First-principles data

[HISS] IrNi4Zn5 [P4/mmm]: D(E) averaged from about 0.2 eV below to about 0.2 eV above E_F = 0.258 states/eV per atom
[hybrid DFT (HSE06)] M'-YTaO4 [P2/c], -1% biaxial strain in the (100) plane: calculated E_g^dir = 6.122 eV [experiment: unstrained YTaO4 (C2/c): optical gap = 5.0 eV (single crystal, absorption edge from Tauc plots of polarized transmittance)]
[TPSS] RuPdCuGa [Pmmm]: ΔH_f = -0.24 eV per atom
[DFT (r2SCAN)] Ta3ZrC4 [Pmmm]: ΔH_f = -0.84 eV per atom